Simulation summary

Task: estimate the r²SCAN result for La4FeRu3As4O4 [P-42m].
Answer: net moment 0.08 μB per atom

Q: What does r2SCAN+rVV10 give for Y6AgTe3Se2 [C2/m]?
A: The permittivity at 633 nm (ε1) is -1.1 and the permittivity at 633 nm (ε2) is 7.2.

Task: estimate the r2SCAN+rVV10 result for Tl2Ag2TiSe4 [C222].
Answer: field gradient Vzz (Se) 10.2 ×10²¹ V/m² and field gradient's asymmetry (Se) 0.75

Task: estimate the r²SCAN result for LaAgZn2 [Cmcm].
Answer: electrons per atom (filled shells, La 5d) 2.8, band centre from the Fermi level (filled shells, La 5d) -2.06 eV, electrons per atom (filled shells, La 4f) 0.2, band centre from the Fermi level (filled shells, La 4f) -1.49 eV, electrons per atom (filled shells, Ag 4d) 9.8 and band centre from the Fermi level (filled shells, Ag 4d) -5.20 eV

Task: estimate the r2SCAN+rVV10 result for C7H2N4O4 [P21/c].
Answer: volume 11.2 Å³ per atom

Task: estimate the r²SCAN result for BaNiSn3 [I4mm].
Answer: reflectance (450 nm) 55 %, reflectance (550 nm) 56 %, reflectance (633 nm) 59 % and reflectance (650 nm) 59 %

Q: What does HSE06 give for RbCeIn2Br6 [R3]?
A: The calculated least direct gap is 3.85 eV.

Task: estimate the r²SCAN result for ThTl3 [Pm-3m].
Answer: field gradient Vzz (Th) 0.00 ×10²¹ V/m², field gradient Vzz (Tl) 35.9 ×10²¹ V/m² and field gradient's asymmetry (Tl) 0.00

Q: What does r²SCAN give for BaCu3P3 [Pm-3n]?
A: The mean interband ε2 from 800 to 2500 nm is 32.

Task: estimate the r2SCAN with spin–orbit coupling result for YCuMg14O16 [P4/mmm].
Answer: valence spin splitting 0.00 meV, valence spin splitting coefficient α 0.00 eV Å, conduction spin splitting 0.00 meV and conduction spin splitting coefficient α 0.00 eV Å

Task: estimate the r2SCAN+rVV10 result for NH4InI3 [Pmm2].
Answer: states at the Fermi level per eV per atom of its element (N 2p) 0.00, states at the Fermi level per eV per atom of its element (H 1s) 0.002, states at the Fermi level per eV per atom of its element (In 5s) 0.40, states at the Fermi level per eV per atom of its element (In 5p) 0.093 and states at the Fermi level per eV per atom of its element (I 5p) 0.14

Task: estimate the r²SCAN result for Pd2Pt5B2 [P-1].
Answer: colour CIELAB (L*) 82, colour CIELAB (a*) 1, colour CIELAB (b*) 8 and colour CIELAB (C*) 8

Task: estimate the r²SCAN result for YRh4Ga6 [P-6m2].
Answer: bulk modulus 148 GPa

Q: What does r2SCAN+rVV10 give for CH3CoNa3O7P2 [P21/m]?
A: The electrons per atom (filled shells, Co 3d) is 7.2, the band centre from the valence band top (filled shells, Co 3d) is -1.84 eV, the electrons per atom (filled shells, H 1s) is 0.5, the band centre from the valence band top (filled shells, H 1s) is -6.95 eV, the electrons per atom (filled shells, C 2p) is 3.6 and the band centre from the valence band top (filled shells, C 2p) is -6.29 eV.

Task: estimate the r2SCAN+rVV10 result for C17H15NO5 [P-1].
Answer: electrons per atom (filled shells, C 2p) 2.7, band centre from the valence band top (filled shells, C 2p) -4.37 eV, electrons per atom (filled shells, H 1s) 0.7, band centre from the valence band top (filled shells, H 1s) -5.67 eV, electrons per atom (filled shells, O 2p) 4.3 and band centre from the valence band top (filled shells, O 2p) -3.68 eV

Q: What does r²SCAN give for Sr2AgIn6 [C2/m]?
A: The calculated band gap is 0.00 eV.

Q: What does r2SCAN+rVV10 give for BaSrCuZn [R3m]?
A: The shear modulus is 7.1 GPa, the Young's modulus is 19.0 GPa, the Poisson ratio is 0.34, the density is 4.26 g/cm³, the hydrostatic bulk modulus is 18.7 GPa and the universal anisotropy index is 1.5.

Task: estimate the r2SCAN+U+rVV10 shifted to the HSE06 gap result for KLiFeCl4 [P21].
Answer: onset of direct absorption at 1 per μm 4.70 eV, calculated onset above band gap 0.81 eV, onset of direct absorption at 10 per μm 5.13 eV, direct absorption at 589 nm 0.00 per μm and efficiency of an ideal solar cell 0.5 μm thick by direct absorption 0.0 %

Q: What does r2SCAN+U give for K3Mg2CoF9 [P-3m1]?
A: The nearest neighbours (Mg–F) is 1.99 Å, the nearest neighbours (Co–F) is 2.04 Å and the nearest neighbours (K–F) is 2.82 Å.

Task: estimate the r2SCAN+rVV10 result for indium monosulfide (InS) [C2/m].
Answer: volume 23.5 Å³ per atom
Experimentally, InS (Pnnm) has a volume of 23.29 Å³/atom (diffraction).

Task: estimate the r²SCAN result for AgZn4 [Immm].
Answer: mean Bader charge (Ag) -0.32 e and mean Bader charge (Zn) 0.08 e

Task: estimate the r²SCAN result for ZrPd5Zn [P4/mmm].
Answer: electrons per atom (filled shells, Zr 4d) 2.8, band centre from the Fermi level (filled shells, Zr 4d) -2.87 eV, electrons per atom (filled shells, Pd 4d) 9.4, band centre from the Fermi level (filled shells, Pd 4d) -2.64 eV, electrons per atom (filled shells, Zn 3d) 10 and band centre from the Fermi level (filled shells, Zn 3d) -6.78 eV

Task: estimate the r²SCAN result for Ca2Pd4AlSn3 [P-4m2].
Answer: mean Bader charge (Ca) 1.44 e, mean Bader charge (Pd) -1.16 e, mean Bader charge (Al) 1.34 e and mean Bader charge (Sn) 0.14 e

Q: What does r2SCAN+rVV10 give for Fr2NaLuI6 [Fm-3m]?
A: The nearest neighbours (Lu–I) is 2.95 Å, the nearest neighbours (Na–I) is 3.08 Å and the nearest neighbours (Fr–I) is 4.26 Å.

Task: estimate the HSE06 result for manganese(II,III) oxide (Mn3O4) [C2/m].
Answer: calculated band gap 2.25 eV

Task: estimate the r²SCAN result for La12Ni6Bi [Im-3].
Answer: absorption of a small sphere in water (400 to 700 nm) 18 μm²/μm³ and absorption of a small sphere in water (700 to 1350 nm) 5.3 μm²/μm³

Task: estimate the r2SCAN shifted to the HSE06 gap result for Na2RhF8 [C2/m].
Answer: refractive index at 589 nm (at 4° from b) 1.69, refractive index at 589 nm (at 21° from a) 1.80 and refractive index at 589 nm (at 44° from c) 1.90

Task: estimate the r2SCAN+rVV10 result for Cu2GaSnTe4 [I-42m].
Answer: permittivity at 633 nm (ε1) 11 and permittivity at 633 nm (ε2) 8.0

Q: What does r²SCAN give for lithium ozonide (LiO3) [Imm2]?
A: The largest spin moment within a sphere is 0.27 μB.

Q: What does HSE06 give for NiRuAs4 [P2/m]?
A: The calculated band gap is 0.00 eV.

Task: estimate the r²SCAN result for Mg4In4Sn [I4/mmm].
Answer: field gradient Vzz (Mg) 0.07 ×10²¹ V/m², field gradient's asymmetry (Mg) 0.40, quadrupole coupling size (Mg) 0.324 MHz, highest NQR line (Mg) 0.094 MHz, field gradient Vzz (In) 3.87 ×10²¹ V/m² and field gradient's asymmetry (In) 0.33

Task: estimate the r²SCAN result for Sr2ScZn3Sn4 [P-4m2].
Answer: unscreened plasma energy of free electrons 4.35 eV, least unscreened plasma energy over polarisations 1.30 eV, lowest plasmon 12.15 eV, sunlight absorbed by an opaque piece 45 %, daylight through a 10 nm film 25 % and width of hyperbolic range 0.61 eV